Simulation summary

Formula & Space group & Case & Theory & Volume per atom [Å3/atom] & measured \\
\hline
ordered Zr0.5Ti0.5GeO4 & Immm, orthorhombic & pressure: 5 GPa & GGA-PBEsol & 10.3 & - \\
SrAl2O4 (strontium aluminate) & C2, monoclinic & (010) in-plane biaxial strain of -0.75% & PET-OMat-S (machine-learned potential) & 14.1 & unstrained SrAl2O4 (P21): volume 13.71 Å³/atom (diffraction) \\